DFT results

As measured, InN (P63mc) at ambient pressure has a volume of 15.39 Å³/atom (diffraction). PET-OMAD-S (machine-learned potential) predicts that wurtzite InN (external pressure of 6 GPa) has an atomic volume of 14.9 Å^3/atom.
PET-OMAD-S (machine-learned potential) gives NaMg5 [P-62m] an atomic volume of 23.7 Å^3/atom.
PET-OMAD-S (machine-learned potential) gives SnSi3C4 [P-43m] an atomic volume of 11.6 Å^3/atom.
LDA predicts that SrMg2As2 [P-3m1] has an atomic volume of 23.8 Å^3/atom.
Experiment gives unstrained Mg2Si (Fm-3m) a volume of 21.34 Å³/atom (diffraction). PBEsol gives antifluorite Mg2Si (-0.8% (001) biaxial strain) an atomic volume of 20.8 Å^3/atom.
Experiment gives LiCoO2 (R-3m) at ambient pressure a volume of 8.06 Å³/atom (diffraction). WC predicts that layered LiCoO2 [R-3m] (at 3 GPa) has an atomic volume of 7.9 Å^3/atom.
Experiment gives Hf (P63/mmc) a volume of 22.35 Å³/atom (diffraction). r2SCAN gives face-centered cubic Hf an atomic volume of 22.4 Å^3/atom.
Experiment gives K2Te (Fm-3m) at ambient pressure a volume of 45.15 Å³/atom (diffraction). revTPSS predicts that antifluorite K2Te (external pressure of 4.5 GPa) has an atomic volume of 37.6 Å^3/atom.